Simulation summary

MnPS3 (C2/m), +2.25% uniaxial strain along [010]; r2SCAN+rVV10; net magnetization: 0.0 μB/atom
CsZnCl₃ (R3̄m); B3LYP; calculated band-gap energy: 4.9 eV
HgBiS₂ (P3m1); GGA-PBEsol; volume per atom: 27 Å³ per atom
tetragonal LiH₂N, biaxial ε∥ = -1.5%, (110) plane; r²SCAN; lattice constant c: 10.12 Å; mass density: 1.245 g/cc; average nearest-neighbor distance ⟨dNN⟩: 1.280 Å; shortest H–neighbor distance in the first coordination shell: 1.018 Å; distance from hydrogen to the furthest atom in its first coordination sphere: 1.020 Å; out-of-plane strain ε⊥ for the (110) orientation: 0.927 % [measured: unstrained LiH2N (I-4): a = 5.037, c = 10.278 Å; unstrained LiH2N (I-4): density 1.178 g/cm³ (290.65 K)]
delta-titanium(III) nitride, [110]–[001] shear strain: +1.8%; GGA-PBEsol; calculated band-gap energy: 0.0 eV [measured: unstrained TiN (rock-salt (B1), Fm-3m): band gap 0 eV (a metal, no gap)]
ordered W₀.₅Mo₀.₅S₀.₅Se₁.₅ (P3m1), biaxial ε∥ = -1%, (0001) plane; CHGNet 0.3.0+D3(BJ) (machine-learned potential); strain-induced change in total energy: 2.447 meV/atom; mean in-plane stress σ∥ (positive = tensile): -1.946 GPa
WMoS4 (P-6m2), +2% uniaxial strain along [11-20]; HSE06@PBE; calculated band-gap energy: 1.4 eV [measured: unstrained WMoS4 (alloy, P63/mmc): band gap 1.4 eV (photoluminescence at ambient conditions)]
rock salt hafnium(IV) carbide; PET-OMAD-S (machine-learned potential); volume per atom: 12 Å³ per atom
rock salt rubidium chloride, P = 1 GPa; GGA-PBE (remark: without LO-TO splitting); top zone-centre optical mode: 119 cm-1 [measured: RbCl (Fm-3m): highest zone-centre phonon 118 cm⁻¹ (film, far-infrared transmission)]
ordered CoGe₁.₇₅Si₀.₂₅ (C2), +1.5% uniaxial strain parallel to [100]; DFT-LDA; average DOS within approximately ±0.4 eV of the Fermi level: 0.440 states/eV per atom
yttrium monoaluminate (YAlO₃) (C2/m); GGA-PBE; mass density: 4.812 g/cc; average nearest-neighbor distance ⟨dNN⟩: 1.967 Å; cell parameter a: 11.49 Å; unit cell dimension b: 3.191 Å; lattice constant c: 6.178 Å; lattice parameter β (conventional cell): 92.75 deg [measured: YAlO3 (orthorhombic perovskite, Pnma): density 5.35 g/cm³]
HfSnO₄ (P2₁/c), +2% uniaxial strain parallel to [001]; SevenNet-l3i5 (machine-learned potential); volume per atom: 13 Å³ per atom
CuSn₄ (Ccce), biaxial ε∥ = -1.5%, (010) plane; r²SCAN; volume per atom: 24 Å³ per atom
ordered ZnS₀.₅Se₀.₅ (R3m), -1.2% uniaxial strain parallel to [0001]; GGA-PBEsol; volume per atom: 21 Å³ per atom
indium monoantimonide-I; PET-MAD-S 1.6 (machine-learned potential); volume per atom: 35 Å³ per atom [measured: volume 33.98 Å³/atom (diffraction)]
strontium bismuth tantalum oxide (SrBi₂Ta₂O₉) (I4/mmm), biaxial ε∥ = -3%, (001) plane; r²SCAN; electron effective mass: 0.43 m_e